crystal, space group, system, experimental value, functional, remark, average volume per atom [Å³/atom]
HfSSe, R3m, -, -, rev-vdW-DF2, -, 23.3
rock-salt NaBr, Fm-3m, -, "volume = 26.65 Å³/atom (305 K, diffraction)", DFT (PBEsol), -, 25.9
HgZn2O3, R3, "(0001) biaxial strain, ε = +1.2%", -, SevenNet-0+D3(BJ) (machine-learned potential), -, 14.1
LaTiTaO6, Pna21, "(001) biaxial strain, ε = -1.5%", -, PET-OMAD-S+D3(BJ) (machine-learned potential), -, 12.2
β-pyrochlore CsOs2O6, -, under uniaxial strain of +1% in the [001] direction, -, DFT (PBE), -, 15.2
MoN, P63/mmc, -, MoN (P63mc): volume = 10.01 Å³/atom (diffraction), revPBE, -, 10.2
Ba3Zr2TiO9, P4/mmm, under uniaxial strain of +0.5% in the [110] direction, -, r2SCAN meta-GGA, -, 14.3
fcc iron, -, -, volume = 11.89 Å³/atom (diffraction), SevenNet-0 (machine-learned potential), not the ground state, 10.7
ordered AgMg0.5Hg0.5AsS3, P1, under uniaxial strain of +1.5% in the [100] direction, -, PET-MAD-S 1.6 (machine-learned potential), -, 22.6
silver tantalate (AgTaO3), R3c, -, volume = 12.10 Å³/atom (diffraction), DFT (PBE), -, 12.5
PbSi5N8, I-4, -, -, PET-OMat-S (machine-learned potential), -, 10.9
Cr2WHfN4, P3m1, -3% biaxial strain in the (0001) plane, -, r2SCAN meta-GGA, doubtful, 9.1
FePd6Au, P4/mmm, -, -, DFT (PBE), -, 15.3
Ge6O, P-31c, -, -, MACE-MPA-0 (machine-learned potential), -, 17.9
SnSi2C3, P3m1, -, -, SevenNet-l3i5 (machine-learned potential), -, 12.7
PbZnS2, R3m, -, -, rev-vdW-DF2, -, 26.2